Calculations on Sr3Ni [No. 182] with HSE06 hybrid DFT yield a volume per atom of 41.6 Å³/atom.
Calculations on CaSnO3 [No. 127] with rigid-ion Morse (force field) yield a volume per atom of 12.6 Å³/atom. When CaSnO3 (Pm-3m) is measured, the volume is 10.97 Å³/atom (diffraction).
With PET-MAD-S 1.6 (machine-learned potential), we obtain for MgSn3C [No. 221] a volume per atom of 21.8 Å³/atom.
Calculations on TiCuAgF8 [No. 156] (at a pressure of 16 GPa) with r2SCAN meta-GGA yield a volume per atom of 11.3 Å³/atom.
With PET-OMat-S (machine-learned potential), we obtain for Ta2CoZn [P4/mmm] a volume per atom of 15.2 Å³/atom.
With DFT (PBEsol), we obtain for α2-Ti3Al ((10-10) biaxial strain, ε = -2.4%) a volume per atom of 15.7 Å³/atom. When unstrained Ti3Al (P63/mmc) is measured, the volume is 16.72 Å³/atom (300 K, diffraction).
Calculations on Pt5S3Se6Te [P3m1] with rev-vdW-DF2 yield a volume per atom of 20.1 Å³/atom.
Calculations on Ti2Fe [No. 139] with DFT (PBEsol) yield a volume per atom of 13.7 Å³/atom.
Calculations on MgZnSn2P4O16 [No. 12] with MACE-MPA-0 (machine-learned potential) yield a volume per atom of 12.2 Å³/atom.
With PET-MAD-S 1.6 (machine-learned potential), we obtain for YZn2Al [No. 194] a volume per atom of 19.1 Å³/atom.
With r2SCAN meta-GGA, we obtain for CoPd2 [C2/m] (spins ferromagnetic) a volume per atom of 13.9 Å³/atom.
With PET-OMat-S (machine-learned potential), we obtain for LaNi7O12 [Im-3] a volume per atom of 9.9 Å³/atom.
With r2SCAN+rVV10, we obtain for Pb2SiC [No. 160] (at a pressure of 0.5 GPa) a volume per atom of 21.2 Å³/atom.
Calculations on Ti6PdSn [No. 148] with r2SCAN+D3(BJ) yield a volume per atom of 16.5 Å³/atom.
Calculations on L12 FePt3 [Pm-3m] with DFT-LDA (remark: not the ground state) yield a volume per atom of 14.0 Å³/atom. When it is measured, the volume is 14.42 Å³/atom (diffraction).
Calculations on YPd2Sn2 [P4/nmm] with DFT (PBEsol) yield a volume per atom of 21.1 Å³/atom.
With HSE06+D3(BJ), we obtain for borazine (BNH2) (at a pressure of 0.5 GPa) a volume per atom of 9.0 Å³/atom. In the lab, BNH2 (P43212) at ambient pressure shows a volume of 10.14 Å³/atom (diffraction).
With rVV10, we obtain for C22H14N2O2S [C2/c] (-0.8% biaxial strain in the (100) plane) a volume per atom of 10.2 Å³/atom. Experimentally, unstrained C22H14N2O2S (C2/c) has a volume of 10.67 Å³/atom (293 K, diffraction).
Calculations on In2AlTe4 [I-4] with PET-MAD-S 1.6 (machine-learned potential) (remark: doubtful: it relaxed to a cell whose proportions differ from the given one's by over 8%) yield a volume per atom of 35.7 Å³/atom.
Calculations on Cd4HgZnTe6 [No. 156] ([0001] axis strained uniaxially by +3%) with HSE06 hybrid DFT yield a volume per atom of 34.8 Å³/atom.
With DFT (PBEsol), we obtain for Tl5Br4I [C2/m] a volume per atom of 36.0 Å³/atom.
Calculations on Ca3Y [No. 65] (at a pressure of 8 GPa) with r2SCAN meta-GGA yield a volume per atom of 30.7 Å³/atom.
Calculations on Ni3AuN [No. 221] with SevenNet-0 (machine-learned potential) yield a volume per atom of 11.2 Å³/atom.
With PET-OMat-S (machine-learned potential), we obtain for Fe2AgSe2 [No. 139] a volume per atom of 17.9 Å³/atom.